DFT results

The (100) surface of LiRh4In3Ga2 [Cmmm] was studied in r2SCAN meta-GGA, where its work function φ equals 3.7 eV. Tl2TiF6 [P-3m1] was studied in DFT (PBEsol), where its calculated bandgap energy equals 3.9 eV. copper barium tin sulfide [No. 20] was studied in r2SCAN meta-GGA, where its average volume per atom equals 24 Å3/atom. Within HSE06 hybrid DFT, Ca<sub>2</sub>C<sub>3</sub>H<sub>3</sub>IBr<sub>3</sub> [No. 147] is found to have a calculated bandgap energy of 3.2 eV. Within HSE06 hybrid DFT, Y<sub>4</sub>PoTe<sub>5</sub> [No. 43] is found to have a calculated minimum direct band gap of 1.08 eV and a calculated band gap including spin-orbit coupling of 0.62 eV. TiV<sub>9</sub>O<sub>25</sub> [No. 1] was studied in r2SCAN+U, where its modulus of elasticity equals 63 GPa. The (010) face of Cs<sub>3</sub>LiCu<sub>2</sub>Te<sub>2</sub>S [No. 63] was studied in r2SCAN meta-GGA, where its IP equals 3.5 eV. The (11-20) face of Li<sub>3</sub>Ti<sub>3</sub>Ta<sub>5</sub>Co<sub>8</sub>Si<sub>8</sub> [No. 160] (nonmagnetic calculation) was studied in r2SCAN meta-GGA, where its surface energy per unit area equals 2.6 J m⁻². Within HSE06+D3, CuIn<sub>2</sub>SbF<sub>14</sub> [No. 2] is found to have a site magnetic moment (max.) of 1.28 μ_B, a volume magnetization μ<sub>0M</sub> of 0.00 T and a lowest energy among non-FM spin configurations, referenced to FM of -135 meV per magnetic atom. Within HSE06 hybrid DFT, Ba<sub>4</sub>IrO<sub>7</sub> [No. 5] is found to have a calculated bandgap energy of 2.0 eV. In experiments on RuB2 (Pmmn), the volume is 8.97 Å³/atom (diffraction). RuB2 [Pmmn] was studied in r2SCAN meta-GGA, where its average volume per atom equals 9 Å3/atom. Within an optimally tuned hybrid with spin-orbit coupling, Al4Sb3As [P-43m] is found to have a calculated bandgap energy of 1.4 eV.